Calculated properties

Q: What does r²SCAN give for Sr4Bi2Se (Pbam)?
A: The mean atomic volume is 39 Å³ per atom.

Q: What does r2SCAN+rVV10 give for zinc-blende ZnSe (F-43m)?
A: The mean atomic volume is 22 Å³ per atom.
In the lab, it shows a volume of 22.55 Å³/atom (diffraction).

Task: estimate the r²SCAN result for tetragonal CsHf6Si10Te2 (P-4m2).
Answer: mean atomic volume 19 Å³ per atom

Task: estimate the r²SCAN result for triclinic CeHf6O9N3 (P1).
Answer: mean atomic volume 13 Å³ per atom

Task: estimate the r2SCAN+rVV10 result for orthorhombic BaPtI (Pnma).
Answer: mean atomic volume 34 Å³ per atom

Task: estimate the r²SCAN result for tetragonal Gd2AlO3N (I4mm).
Answer: mean atomic volume 12 Å³ per atom

Task: estimate the r²SCAN result for hexagonal Be3ScN3 (P63/mmc).
Answer: mean atomic volume 8 Å³ per atom

Q: What does PBEsol give for A15 Ta3Ge (Pm-3n)?
A: The mean atomic volume is 17 Å³ per atom.

Q: What does r²SCAN give for LiCdInI4 (Pnma)?
A: The mean atomic volume is 35 Å³ per atom.

Q: What does r²SCAN give for monoclinic ZnAl2SiN4 (Cm)?
A: The mean atomic volume is 10 Å³ per atom.

Task: estimate the r2SCAN+rVV10 result for orthorhombic La3RhC4 (Immm).
Answer: mean atomic volume 16 Å³ per atom

Q: What does r2SCAN+rVV10 give for orthorhombic RbAg2NbS4 (I222)?
A: The mean atomic volume is 25 Å³ per atom.

Task: estimate the r2SCAN+rVV10 result for alpha-ZnC2O4·2H2O.
Answer: mean atomic volume 9 Å³ per atom
In experiments on it, the volume is 9.58 Å³/atom (293 K, diffraction).

Task: estimate the r²SCAN result for Sc3Pb2N2 (P-3m1).
Answer: mean atomic volume 18 Å³ per atom

Task: estimate the r²SCAN result for monoclinic Zn8Ge3SiO16 (P2).
Answer: mean atomic volume 10 Å³ per atom

Task: estimate the HSE06 result for tetragonal BaVO3 (P4/mbm).
Answer: mean atomic volume 12 Å³ per atom